{"compound": "Co2S", "space_group": "Cmcm, no. 63", "method": "LDA", "remark": "doubtful: it includes the strain energy of another functional's geometry", "E_form [eV atom⁻¹]": -0.34}
{"compound": "MoW2ZrSi4", "space_group": "C2/m, no. 12", "method": "r2SCAN", "E_form [eV atom⁻¹]": -0.01}
{"compound": "PdTeSe", "space_group": "P-3m1, no. 164", "method": "r2SCAN+D3(BJ)", "volume per atom [Å^3/atom]": 22.0}
{"compound": "SnMg4SiO8", "space_group": "P3m1, no. 156", "method": "PBEsol", "volume per atom [Å^3/atom]": 11.3}
{"compound": "YPt2Ni", "space_group": "P4/mmm", "method": "r2SCAN+SOC", "magnetic moment per atom [μ_B/atom]": 0.12}
{"compound": "Ni3CoGeSi3", "space_group": "R3, no. 146", "system": "(0001) plane strained biaxially by -1.5%", "method": "r2SCAN+rVV10", "volume per atom [Å^3/atom]": 11.0}
{"compound": "wolframite-type nickel(II) molybdate", "method": "PBEsol+U", "highest spin magnetic moment among all atomic sites [μB]": 1.725, "expt.": "NiMoO4 (C2/m): ordered moment = 1.62 μB (for Ni, 1.5 K, neutron powder diffraction)"}
{"compound": "Ba4SbTe2I", "space_group": "F222", "method": "r2SCAN", "energy relative to the ordered I4/mmm structure [meV atom⁻¹]": 19.18}
{"compound": "Ni2Pd5Fe2Si", "space_group": "P4/mmm, no. 123", "method": "r2SCAN", "remark": "doubtful: it includes the strain energy of another functional's geometry", "E_form [eV atom⁻¹]": -0.08}
{"compound": "CuCoAgW", "space_group": "F-43m, no. 216", "method": "MACE-MPA-0 (machine-learned potential)", "remark": "doubtful: the cell is unstable against strain in DFT", "single-crystal elastic constant C11 [GPa]": 179.1, "single-crystal elastic constant C12 [GPa]": 215.0, "single-crystal elastic constant C44 [GPa]": 52.71}
{"compound": "C28H14Cl2N4", "space_group": "P-1, no. 2", "method": "CAM-B3LYP", "remark": "doubtful: the k-mesh, or the interpolation on it, may be too coarse", "theoretical band gap [eV]": 1.72}
{"compound": "TlPrS2", "space_group": "R-3m", "method": "PBEsol", "theoretical density [g/cc]": 6.415, "average nearest-neighbor distance ⟨d_NN⟩ [angstrom]": 2.897, "a [angstrom]": 4.088, "unit-cell parameter c [angstrom]": 21.97, "⟨d_NN⟩ (Tl site, 6-fold coordination) [angstrom]": 3.201}